1. (NO₂)NbF₆ [#65]: r2SCAN+rVV10 net moment 0.00 μB/atom
2. CaNb₂O₆ (calcium metaniobate) [#12]: r2SCAN energy of formation -3.12 eV/atom; vs experiment: CaNb2O6 (Pbcn): formation enthalpy = -2664 kJ/mol (powder, 298.15 K)
3. Nd2CoGe2 [C2/m]: r2SCAN shear modulus 47 GPa, Young's modulus 115 GPa
4. LaAl4Sb5 [P3m1]: r2SCAN energy of formation -0.40 eV/atom
5. Mg₃InN₃ [#10]: r2SCAN volume 13.4 Å³/atom
6. BeSiO₃ [#21]: r2SCAN electronic permittivity by r2SCAN 2.81
7. VGe2 [P6222]: r2SCAN calculated band gap 0.00 eV
8. BaSrPtZn [#160]: rev-vdW-DF2 net moment 0.00 μB/atom
9. Sr₂BeAl [#160]: LDA shear modulus 9 GPa, Young's modulus 25 GPa
10. Mg₂CrH₆ [#15], wavelength: 193: HSE06 with independent particles absorption coefficient at 193 nm on HSE06's bands 55.84 per μm, electronic permittivity by independent particles on HSE06's bands 5.20
11. Li₇Pb₂ [#164]: r2SCAN contrast of the reflectance between polarisations at 532 nm 12 points
12. HgS [Pnma]: r2SCAN+rVV10 energy of formation -0.22 eV/atom; vs experiment: HgS (phase not stated): formation enthalpy = -58.2 kJ/mol (298 K)
13. Sr5Bi2O2 [P4/mmm]: r2SCAN+rVV10 lattice thermal conductivity in its best direction at 300 K by the Boltzmann equation in r2SCAN 2.61 W/(m K)
14. HfI₂ [#194], temperature: 600, bands: hse06, carriers: holes, doping: 19: strained cells' stresses (r2SCAN+rVV10) longitudinal modulus, as AMSET was given it 62 GPa
15. KNa₈V₃O₃S₉ [#4]: PBEsol volume 21.5 Å³/atom
16. Ca₂PtO₄ [#61]: r2SCAN density 6.35 g/cm³, energy above competing phases 36 meV/atom, cohesive energy 5.21 eV/atom
17. Sc₃Si₂B₄ [#189]: r2SCAN+rVV10 calculated band gap 0.00 eV
18. 2H-tungsten ditelluride, temperature: 900, bands: hse06, carriers: electrons, doping: 19: r2SCAN's bands fitted to HSE06's (with spin-orbit coupling) band gap of the bands used, in HSE06 with spin-orbit coupling 1.10 eV
19. SrCaNi2H6 [P4/mmm]: r2SCAN transmittance of daylight through a film 200 nm thick 5 %, reflectance at 555 nm 13 %, contrast of the reflectance between polarisations at 555 nm 2 points
20. C40 tantalum disilicide [#180]: Meep, on r2SCAN+rVV10 wire-grid extinction ratio at 365 nm 54.4 dB, wire-grid transmittance at 365 nm 58 %
21. Ti6Ni16Ge7 [Fm-3m]: r2SCAN, from the Fermi surface mean plasma frequency 1.96 eV
22. SiTe [P-3m1]: r2SCAN+D4 net moment 0.00 μB/atom
23. ZnGa₂SnAs₄(110) surface [#121]: r2SCAN+rVV10 surface energy 0.83 J/m2
24. spinel ZnGa2O4 [Fd-3m], wavelength: 266, thickness: 1200, diameter: 40, bias: 3, gap: HSE06, bands: semilocal: a photodiode's simulation (drift-diffusion, with HSE06's gap and AMSET on r2SCAN's bands) photodiode bandwidth 15.95 GHz, quantum efficiency at 266 nm 98 %, bandwidth-efficiency product 15.64 GHz, saturation current density 3197.0 A/cm²
25. karrooite (magnesium dititanate) [#63], (001) face: r2SCAN surface energy 0.84 J/m2
26. chalcopyrite BeSiAs2 [I-42d]: r2SCAN+rVV10 net moment 0.00 μB/atom
27. ScZn2 [P63/mmc]: PBEsol volume 16.2 Å³/atom
28. YReB₂ [#62], temperature: 300: Boltzmann equation in PET-MAD, on a structure that the potential relaxed and DFT didn't (remark: without scattering by electrons; metallic, and in good metals electrons carry most of the heat; the lattice part leaves out scattering by electrons, so may be too high) mean lattice thermal conductivity at 300 K by the Boltzmann equation in a learned potential 21.08 W/(m K), lattice thermal conductivity in its best direction at 300 K by the Boltzmann equation in a learned potential 22.14 W/(m K), lattice thermal conductivity in its worst direction at 300 K by the Boltzmann equation in a learned potential 19.36 W/(m K), ratio of the best direction's lattice thermal conductivity to the worst's at 300 K by the Boltzmann equation in a learned potential 1.14, mean lattice thermal conductivity with one isotope of each element at 300 K by the Boltzmann equation in a learned potential 21.33 W/(m K), lattice thermal conductivity along a at 300 K by the Boltzmann equation in a learned potential 19.36 W/(m K)
29. Y₂PaTc₂ [#15]: linear response in r2SCAN electron-phonon coupling λ in r2SCAN 0.49
30. Na2LiMgB6C6 [Cm]: anisotropic Eliashberg theory in r2SCAN superconducting temperature by anisotropic Eliashberg theory in r2SCAN 64.6 K
31. LiFe3Te4 [P-43m]: r2SCAN shear modulus 12 GPa, Young's modulus 32 GPa
32. Cs3NaW2O6S2 [P-3m1]: r2SCAN net moment 0.00 μB/atom